{"formula": "Hg2SeTe", "sg": "I-42d", "case": "on the lattice of Cd2SeTe", "xc": "PET-OMat-S (machine-learned potential)", "remark": "without LO-TO splitting", "highest-frequency Γ mode without LO–TO splitting [cm^-1]": 157}
{"formula": "Cd4SSeTe2", "sg": "R3m", "case": "-1% biaxial strain in the (0001) plane", "xc": "DFT (PBEsol)", "remark": "without LO-TO splitting", "highest-frequency Γ mode without LO–TO splitting [cm^-1]": 266}
{"formula": "Ta₃TiW₄", "sg": "P4/mmm, tetragonal", "xc": "PET-OMAD-S (machine-learned potential)", "remark": "without LO-TO splitting", "highest-frequency Γ mode without LO–TO splitting [cm^-1]": 266}
{"formula": "SiO₂", "sg": "C2, monoclinic", "case": "-1.6% (010) biaxial strain", "measured": "unstrained SiO2 (P42/mnm): highest zone-centre phonon 966.2 cm⁻¹ (Raman)", "xc": "non-SCC DFTB (tight binding)", "remark": "without LO-TO splitting", "highest-frequency Γ mode without LO–TO splitting [cm^-1]": 1185}
{"formula": "AlB2-type ZrB₂", "case": "uniaxial ε_[11̄00] = -2.4%, ε_⊥ = 0", "xc": "SevenNet-l3i5 (machine-learned potential)", "remark": "without LO-TO splitting", "highest-frequency Γ mode without LO–TO splitting [cm^-1]": 801}
{"formula": "CV₂", "sg": "P3̄m1, trigonal", "case": "+1.8% shear, axes [0001] and [11̄00]", "xc": "DFT-LDA", "remark": "without LO-TO splitting", "highest-frequency Γ mode without LO–TO splitting [cm^-1]": 717}
{"formula": "ZnSiAsP", "sg": "I212121", "xc": "DFT (r2SCAN)", "remark": "without LO-TO splitting", "highest-frequency Γ mode without LO–TO splitting [cm^-1]": 464}
{"formula": "K₂O", "sg": "Pnma, orthorhombic", "xc": "MACE-MPA-0 (machine-learned potential)", "remark": "without LO-TO splitting", "highest-frequency Γ mode without LO–TO splitting [cm^-1]": 274}
{"formula": "ZrNbAl₄", "sg": "F4̄3m, cubic", "xc": "DFT (PBEsol)", "remark": "without LO-TO splitting", "highest-frequency Γ mode without LO–TO splitting [cm^-1]": 524}
{"formula": "Co₂NiSi₃P₆", "sg": "C2, monoclinic", "case": "+2.4% (010) biaxial strain, out-of-plane dimension fixed", "xc": "SevenNet-0 (machine-learned potential)", "remark": "doubtful: it relaxed to a cell whose proportions differ from the given one's by over 8%; without LO-TO splitting", "highest-frequency Γ mode without LO–TO splitting [cm^-1]": 425}
{"formula": "NbIr", "sg": "P4/mmm, tetragonal", "case": "+0.8% (110) biaxial strain", "xc": "DFT (r2SCAN)", "remark": "without LO-TO splitting", "highest-frequency Γ mode without LO–TO splitting [cm^-1]": 201}
{"formula": "KLaTe₂", "sg": "R3m, rhombohedral", "xc": "DFT (r2SCAN)", "remark": "without LO-TO splitting", "highest-frequency Γ mode without LO–TO splitting [cm^-1]": 152}
{"formula": "BaSr2Cd", "sg": "I4/mmm", "xc": "HISS", "remark": "without LO-TO splitting", "highest-frequency Γ mode without LO–TO splitting [cm^-1]": 100}
{"formula": "HfRu2P2", "sg": "I4/mmm", "xc": "DFT (PBEsol)", "remark": "without LO-TO splitting", "highest-frequency Γ mode without LO–TO splitting [cm^-1]": 558}
{"formula": "laitakarite (Bi₄Se₃)", "case": "[11̄00] axis strained uniaxially by -3%", "xc": "rVV10", "remark": "without LO-TO splitting", "highest-frequency Γ mode without LO–TO splitting [cm^-1]": 156}
{"formula": "Heusler Co₂FeSi", "case": "[001] axis strained uniaxially by -1.2%", "xc": "MACE-MPA-0 (machine-learned potential)", "remark": "without LO-TO splitting", "highest-frequency Γ mode without LO–TO splitting [cm^-1]": 293}